First-principles data

PBEsol run on Cu3Rh (P-6m2) finished: ΔHf = 0.06 eV atom⁻¹
HISS run on InY3O (Pm-3m) finished: VRH Poisson's ratio = 0.259, longitudinal sound speed in the polycrystalline material = 5.058 km/s, speed of sound (shear waves, polycrystal) = 2.884 km/s, Debye temperature from elastic constants = 342.5 K
PET-MAD-S 1.6 (machine-learned potential) run on PbHfGe2O8 (Cmm2) (remark: without LO-TO splitting) finished: highest-frequency Γ mode without LO–TO splitting = 806 1/cm
vdW-DF3-opt1 run on CuScMg2 (F-43m), lattice parameters set to Mg2ScPd values finished: near-Fermi-level density of states (DOS, window half-width ≈ 0.2 eV) = 0.625 states/eV per atom, average Fermi velocity = 3.829 10⁵ m/s
rev-vdW-DF2 run on InIrO4 (I41md) finished: near-Fermi-level density of states (DOS, window half-width ≈ 0.4 eV) = 0.579 states/eV per atom
PBEsol run on Mo8W2NbTa (P-1) finished: lowest optical phonon frequency at Γ (imaginary shown as negative) = 127.0 1/cm
HSE06 run on CuCo3Ta2 (R-3m), shear strain of +4.5% between the [0001] and [1-100] directions finished: near-Fermi-level density of states (DOS, window half-width ≈ 0.2 eV) = 0.367 states/eV per atom, strain-induced change in total energy = 9.170 meV/atom, stress in shear = 5.170 GPa
LDA run on Ge-III, -1.5% equibiaxial strain in (001) finished: volume per atom = 19.6 Å^3/atom; vs lab value: unstrained Ge (P43212): volume = 20.45 Å³/atom (diffraction)
r²SCAN run on W7Ir (C2/m) finished: avg. NN distance at the Ir site (14 neighbors) = 2.914 Å
SevenNet-l3i5 (machine-learned potential) run on ScCdGaAl (Pmmm) finished: volume per atom = 18.8 Å^3/atom
r²SCAN run on ZnCd3Se4 (I-42m) finished: maximum zone-centre vibrational frequency of the computational cell = 202.0 1/cm
r²SCAN run on CrMoV2 (Fm-3m), uniaxially strained by +0.75% along [110] (remark: without LO-TO splitting) finished: highest-frequency Γ mode without LO–TO splitting = 307 1/cm
PET-OMAD-S (machine-learned potential) run on SbInSe3 (P21/m) finished: B0 = 31 GPa
HSE06 run on SnNiSrN (P4/nmm) (remark: doubtful: it includes the strain energy of another functional's geometry) finished: ΔHf = -0.36 eV atom⁻¹
PET-MAD-S 1.6 (machine-learned potential) run on In3P2As (P-3m1), uniaxially strained by -0.5% along [0001] finished: volume per atom = 21.4 Å^3/atom
LDA run on Heusler GaRu2Nb finished: calculated bandgap energy = 0.00 eV
PBEsol run on SnAl4SiTe2 (I-4) (remark: without LO-TO splitting) finished: highest-frequency Γ mode without LO–TO splitting = 425 1/cm
mBEEF run on TiLiNaF6 (P312) (remark: doubtful) finished: hole effective mass mh* harmonically averaged over directions = 3.983 m_0
HSE06 run on CdCu2GeSeSTe2 (Cm) finished: calculated bandgap energy = 0.74 eV
MACE-MPA-0 (machine-learned potential) run on Al2Ni (I4/mcm) finished: volume per atom = 14.0 Å^3/atom
GFN1-xTB (tight binding) run on CdPb3Te4 (C2/m) (remark: without LO-TO splitting) finished: highest-frequency Γ mode without LO–TO splitting = 150 1/cm
rSCAN run on AgPt6Mg (Fm-3m) (remark: doubtful) finished: near-Fermi-level density of states (DOS, window half-width ≈ 0.2 eV) = 0.784 states/eV per atom
r²SCAN run on In3Rh2 (P-3m1), uniaxially strained by -0.8% along [0001] finished: length of lattice vector a = 4.498 Å, length of lattice vector c = 5.450 Å, crystallographic density Dx = 9.569 g/cm³, average nearest-neighbor distance ⟨dNN⟩ = 2.712 Å, minimum first-shell coordination distance d_min of In = 2.710 Å, maximum first-shell In–neighbour separation r_max = 3.231 Å
EV93 run on Mn5Al (P4/mmm) finished: near-Fermi-level density of states (DOS, window half-width ≈ 0.2 eV) = 1.520 states/eV per atom, spin polarization near the Fermi level = 53.87 %, maximum spin magnetic moment on a single atom = 2.832 Bohr magnetons